CrGe3Te2 [R-3m] / r2SCAN+rVV10 (remark: the magnetic order is undecided) / magnetic moment: 0.49 Bohr magnetons per atom
LiAg2Al [Fm-3m] / r2SCAN / average volume per atom: 15.5 Å3/atom [measured: volume 15.74 Å³/atom (diffraction)]
Li3FeF6 [R3] / r2SCAN+U / average volume per atom: 9.8 Å3/atom
LiBiTe2 [I4_1/amd] / HSE06 with spin-orbit coupling / SOC-induced band gap narrowing (HSE06): 0.62 eV
Rb2NiCl6 [Fm-3m] / r2SCAN+rVV10 / heat of formation: -1.50 eV per atom
LiScS2 [R-3m] / HSE06, on r2SCAN's cells / HSE06 bandgap shift ΔE_g for +1% in-plane strain: 98 meV
Tl2BeBr4 [P42/mcm] / r2SCAN / magnetic moment: 0.00 Bohr magnetons per atom
AlSbSe2S [Pnma] / HSE06 / theoretical E_gap: 2.00 eV
barium trisulfide [P-42_1m] / r2SCAN / density: 3.85 g/cm3 / energy above the convex hull of competing phases: -28 meV atom⁻¹ / cohesive energy: 4.01 eV per atom [measured: density 3.94 g/cm³]
NaSbSe2 [C2/c] / HSE06 / theoretical E_gap: 1.06 eV [measured: NaSbSe2 (Fm-3m): band gap 1.3 eV (298 K, approximate)]
Ta5C2S4 [P3m1] / PBE / average volume per atom: 17.9 Å3/atom
BiP6F3 [P-1] / r2SCAN+rVV10 / shear modulus: 21 GPa / E: 54 GPa
RbGdO2 [R-3m] / PBE / magnetic moment: 0.00 Bohr magnetons per atom
SrPdZrSe3 [Cmcm] / HSE06 / theoretical minimum direct band gap: 0.25 eV
EuOs2Ge2 [I4/mmm] / r2SCAN / site magnetic moment (max.): 6.73 Bohr magnetons / μ_0M_s: 0.87 T / magnitude of the spin polarisation of the Fermi-level density of states: 38 % / energy of the lowest non-ferromagnetic order relative to the ferromagnetic state: 13 meV per magnetic atom
NaTlS [R-3m] / r2SCAN+rVV10 / B_0: 23 GPa
LaB2N3 [Cm] / r2SCAN / average volume per atom: 11.4 Å3/atom
KP3O8 [P-3] / r2SCAN / density: 2.91 g/cm3 / energy above the convex hull of competing phases: 4 meV atom⁻¹ / cohesive energy: 5.04 eV per atom
PaO2Cl [Cmcm] / r2SCAN+rVV10 / heat of formation: -3.41 eV per atom
Co8O(PO4)4Cl3 [P1] / r2SCAN+U / theoretical E_gap: 1.12 eV
FeNiPd [Imm2] / r2SCAN / average volume per atom: 12.7 Å3/atom
Cs2NaLuF6 [Fm-3m] / DD-r2SCANH with spin-orbit coupling / bandgap difference (lowest direct − fundamental, DD-r2SCANH): 0.00 eV
GeAs2Te4 [C2/m] / r2SCAN+rVV10 / density: 6.06 g/cm3 / energy above the convex hull of competing phases: 15 meV atom⁻¹ / cohesive energy: 2.90 eV per atom [measured: GeAs2Te4 (trigonal, R-3m): density 6.26 g/cm³ (X-ray density)]
Sr4MnRuO8 [Cmmm] / r2SCAN+U (remark: the magnetic order is undecided) / magnetic moment: 0.00 Bohr magnetons per atom
rubidium monouranate [I4/mmm] / r2SCAN / density: 5.92 g/cm3 / energy above the convex hull of competing phases: -90 meV atom⁻¹ / cohesive energy: 5.46 eV per atom
Rb2MnCl6 [Fm-3m] / PBEsol+DMFT at 600 K / share of the density of states projected onto magnetic ions at the poorer edge of that gap: 13 %
Ni3V2S6 [C2/m] / r2SCAN / density: 4.71 g/cm3 / energy above the convex hull of competing phases: 140 meV atom⁻¹ / cohesive energy: 4.42 eV per atom / Fermi-level density of states: 0.58 per eV per atom
BaAu2SiS4 [I-42m] / HSE06 / theoretical minimum direct band gap: 1.78 eV / density: 6.23 g/cm3 / energy above the convex hull of competing phases: 123 meV atom⁻¹
Hf3As2S4 [P-3m1] / r2SCAN+rVV10 / average volume per atom: 22.7 Å3/atom
quadruple perovskite CaMn3V4O12 / r2SCAN / average volume per atom: 10.0 Å3/atom
LuVGe [P4/nmm] / r2SCAN (remark: the magnetic order is undecided) / magnetic moment: 0.21 Bohr magnetons per atom
BaCo2O3 [Imm2] / r2SCAN+U / heat of formation: -1.80 eV per atom